Sr2PdPt3Sb4 (P-4m2) by GGA-PBEsol → D(E) averaged from about 0.4 eV below to about 0.4 eV above E_F 0.474 states/eV per atom
Sc2SbO2 (I4/mmm) by LDA → D(E) averaged from about 0.4 eV below to about 0.4 eV above E_F 0.131 states/eV per atom
lithium niobite (R3m), Ti_Nb center, 1/13 substitution by HSE (remark: doubtful: it includes the strain energy of another functional's geometry) → substitution energy E_sub -0.2 eV
MgLa3Pt2AuIn2 (Amm2), Ag_In center, 1/8 substitution by GGA-PBEsol → substitution energy E_sub 0.6 eV
indium mononitride by GGA-PBEsol → V/N 15 Å³ per atom; vs experiment: volume = 15.39 Å³/atom (diffraction)
β′-molybdic anhydride, Y_Mo center (site 2 of 2), 1/8 substitution by r²SCAN → maximum local spin moment 0.593 Bohr magnetons
YInI6 (C2) by rVV10 → compression modulus 14 GPa
KCuZrSe3 (Cmcm), As_Se center (3-fold site), 1/18 substitution by SOGGA → calculated E_LUMO − E_HOMO 0.000 eV